Simulation summary

| Formula | Symmetry | Theory | Result | expt. |
|---|---|---|---|---|
| SrCdGeS₄ | #40 | r2SCAN | total magnetic moment per atom 0.00 Bohr magnetons per atom | - |
| SrHfF6 | Cmme | PBE | volume per atom 14.2 Å^3/atom | SrHfF6 (P21/c): volume = 15.94 Å³/atom (293 K, diffraction) |
| SrCaSi | #62 | LAK | E_form -0.47 eV/atom | - |
| manganese selenate | #63 | r2SCAN | volume per atom 13.1 Å^3/atom | MnSeO4 (Pnma): volume = 13.39 Å³/atom (diffraction) |